| Crystal | Space group | Theory | Volume [Å³ per atom] | measured |
|---|---|---|---|---|
| SrNb4O6 | No. 123 | r2SCAN meta-GGA | 12.8 | - |
| Ca2LuF7 | No. 2 | r2SCAN meta-GGA | 12.4 | - |
| Mn2V3O8 | No. 8 | r2SCAN+U | 11.5 | - |
| Li2BaSnS4 | No. 121 | r2SCAN meta-GGA | 24.0 | - |
| PF3·H2O | No. 4 | r2SCAN+rVV10 | 12.0 | - |
| SrCaSn | P-62m | DFT (PBE) | 35.5 | SrCaSn (Pnma): volume 35.12 Å³/atom (diffraction) |
| Li2Ta3Ir2Al | I-42d | DFT (PBE) | 15.3 | - |
| SrMn2N2 | P-3m1 | r2SCAN meta-GGA | 13.8 | - |
| ZrNi2 | No. 227 | r2SCAN meta-GGA | 13.8 | volume 13.84 Å³/atom (diffraction) |
| Li2HfV2O5 | C2/m | r2SCAN meta-GGA | 9.6 | - |
| GaCrO2 | R-3m | r2SCAN+U | 11.2 | - |
| NaCN | No. 160 | r2SCAN meta-GGA | 15.7 | - |
| Tl2Hg3S4 | C2/c | DFT (PBEsol) | 25.1 | volume 25.07 Å³/atom (293 K, diffraction) |
| CuSiB6S2 | P-1 | r2SCAN+rVV10 | 11.7 | - |
| CaBeH4 | I41/amd | r2SCAN meta-GGA | 10.8 | - |
| Mo4NiH5 | No. 87 | r2SCAN meta-GGA | 8.3 | - |